DFT results

compound; symmetry; system; functional; remark; highest phonon wavenumber at q = 0 (without LO–TO splitting) [cm^-1]; observed
CsCl-type TiRu; -; -; MACE-MPA-0 (machine-learned potential); without LO-TO splitting; 209; -
ordered Si₀.₅Ge₀.₅; P6₃mc; biaxially strained by -4.5% in the (112̄0) plane, cell otherwise fixed; PBEsol; without LO-TO splitting; 528; Si0.5Ge0.5 (diamond-type random alloy, Fd-3m): highest zone-centre phonon 490 cm⁻¹ (film, 300 K, Raman scattering)
Ti4Cr4CN7; Amm2; -; MACE-MPA-0 (machine-learned potential); without LO-TO splitting; 511; -
TiNb₇N₈; P2/m; -; PET-OMat-S (machine-learned potential); without LO-TO splitting; 553; -
TeP2; P63/mmc; -; PET-OMAD-S (machine-learned potential); "doubtful: it relaxed to a cell whose proportions differ from the given one's by over 8%; without LO-TO splitting"; 474; -
ordered Ba₀.₅Sr₀.₅Sb₂O₆; P2/m; -; PBEsol; without LO-TO splitting; 665; -
InGa₂As₂Sb; I4̄m2; -; r²SCAN; without LO-TO splitting; 242; -
gallium monoarsenide; -; cell parameters taken from GaP; SevenNet-0 (machine-learned potential); without LO-TO splitting; 256; unstrained GaAs (F-43m): highest zone-centre phonon 269 cm⁻¹ (far-infrared ellipsometry)
Ta₄CoAl₇; Imm2; -; MACE-MPA-0 (machine-learned potential); without LO-TO splitting; 343; -
MoSSe; -; ultrathin sheet; CHGNet 0.3.0 (machine-learned potential); without LO-TO splitting; 380; -
zinc tin nitride; R3̄m; cell parameters taken from ZnGeN₂; PET-OMAD-S+D3(BJ) (machine-learned potential); without LO-TO splitting; 693; -
Li₆LaYAs₄; P2/m; -; SevenNet-0+D3(BJ) (machine-learned potential); without LO-TO splitting; 405; -
PbTiO3; Pm-3m; on the lattice of PbSnO3; LDA; without LO-TO splitting; 410; unstrained PbTiO3 (tetragonal, P4mm): highest zone-centre phonon 794 cm⁻¹ (single crystal, A1(LO3) mode, Raman)
thallium calcium chloride; Pm3̄m; -; LDA; without LO-TO splitting; 335; -
NiBi₂PbO₆; R3; -; MACE-MPA-0 (machine-learned potential); without LO-TO splitting; 566; -
Hg₃S₂Te; I4̄m2; -; PBE; without LO-TO splitting; 229; -
ordered PbSe₀.₅Te₀.₅; P3m1; -; PBEsol; without LO-TO splitting; 124; -
Na3OCl; Pm-3m; -2% biaxial strain in the (001) plane; r²SCAN; without LO-TO splitting; 472; -
ordered In₀.₇₅Ga₀.₂₅As; R3m; cell parameters taken from In₃GaP₄; PET-OMat-S (machine-learned potential); without LO-TO splitting; 272; -
Ga₃AsSb₂; Imm2; -; MACE-MPA-0 (machine-learned potential); without LO-TO splitting; 227; -
InGaO₃ II; -; biaxially strained by +2% in the (0001) plane, cell otherwise fixed; PBEsol; without LO-TO splitting; 621; -
PTaO₄; Cmmm; -; PBEsol; without LO-TO splitting; 811; -
MnI2; P-3m1; -; LDA; "not the ground state; without LO-TO splitting"; 193; -
niobium(IV) selenide; P6₃/mmc; cell parameters taken from NbS₂; PBE+D3(BJ); without LO-TO splitting; 345; -